Simulation summary

compound; symmetry; case; observed; functional; remark; result
Cu6AlSn; Pmm2, #25; -; -; vdW-DF-cx; -; average DOS within approximately ±0.2 eV of the Fermi level 0.281 states/eV per atom
TiMo2ReS8; P3m1, #156; same cell size and shape as ZrMo2ReS8; -; r²SCAN; doubtful; "average DOS within approximately ±0.4 eV of the Fermi level 0.238 states/eV per atom; degree of spin polarisation around EF 36.17 %"
Ta3Nb2VN6; P3; +2.4% biaxial strain in the (0001) plane, other dimensions held; -; r²SCAN; -; "⟨dNN⟩ 2.100 Å; smallest first-neighbour distance of niobium 2.077 Å; longest Nb bond length in the first coordination shell 2.189 Å"
SnSi5C3Ge3; P3m1, #156; -; -; PET-MAD-S 1.6 (machine-learned potential); -; average volume per atom 15.2 Å^3/atom
HfZrS4; -; ultrathin sheet; -; WC+SOC; -; calculated band gap Eg 1.05 eV
GaIn2BP4; Cm, #8; 4 GPa; -; PBE; -; average volume per atom 19.9 Å^3/atom
AgInPBr; P2/m, #10; 6 GPa; -; PBEsol; -; average DOS within approximately ±0.4 eV of the Fermi level 0.268 states/eV per atom
Pt2Mo-type VNi2; Immm; -1% uniaxial strain along [010]; unstrained VNi2 (Immm): volume 11.57 Å³/atom (diffraction); MACE-MPA-0 (machine-learned potential); -; average volume per atom 11.5 Å^3/atom
Al4P3As; R3m; +2.25% shear strain between [1-100] and [0001]; -; PBE; -; electron band mass 0.33 m_0
BaSrHf2O6; Fm-3m, #225; -; -; PET-OMAD-S (machine-learned potential); -; average volume per atom 14.0 Å^3/atom
Cd2Mg6S5Se3; P3m1, #156; +3% equibiaxial strain in (0001); -; PET-OMAD-S+D3(BJ) (machine-learned potential); -; "E(ε) − E(0) 11.38 meV/atom; average in-plane normal stress (+ tensile, − compressive) 2.530 GPa"
Mn4C2AsCl; P-6m2; -; -; PBEsol; -; magnetization M 1.05 μB per atom
SrAl2ZrO6; P4/mmm, #123; -; -; r²SCAN; -; electron band mass 0.65 m_0
SnBeS2; P-6m2, #187; -; -; rVV10; -; "density 3.229 g/cc; ⟨dNN⟩ 2.320 Å; length of lattice vector a 3.568 Å; c 17.90 Å; average Sn-site bond length (3 nearest neighbors) 2.580 Å"
RbCs3BrICl2; P4/mmm, #123; -; -; PBE; -; electron band mass 0.41 m_0
Mg2Cd2ZnHgTe6; C2, #5; +1% equibiaxial strain in (100); -; LDA; -; average volume per atom 31.9 Å^3/atom
Co2PBr; P-6m2, #187; under biaxial strain of -1.5% in the (0001) plane, other dimensions fixed; -; MACE-MPA-0 (machine-learned potential); without LO-TO splitting; highest Γ-point phonon frequency 270 cm-1
CdBeSSe; P3m1, #156; -; -; PBE+D3(BJ); without LO-TO splitting; highest Γ-point phonon frequency 524 cm-1
KLaZr2O6; Fm-3m, #225; -; -; PBEsol; -; calculated band gap Eg 2.64 eV
Ga4Sb3P; P-43m, #215; +1% equibiaxial strain in (001); -; PBEsol; -; "density 5.303 g/cc; ⟨dNN⟩ 2.509 Å; smallest first-neighbour distance of phosphorus 2.435 Å; longest P bond length in the first coordination shell 2.435 Å; strain along the (001) plane normal -0.906 %"
hcp Hf; -; 3 GPa; Hf (hcp, P63/mmc) at ambient pressure: band gap 0 eV (a metal, no gap); r²SCAN; -; calculated band gap Eg 0.00 eV
Pb2NiGe2O7; P21212, #18; -; -; r²SCAN; -; largest atomic spin magnetic moment 1.690 μB
Zn2PI; -; sheet, on the lattice of Zn2PBr; -; PBE0@PBE; -; calculated lowest direct bandgap 2.874 eV
zinc-blende AlN; -; -; band gap 5.34 eV (zincblende); B3PW91; -; calculated band gap Eg 5.02 eV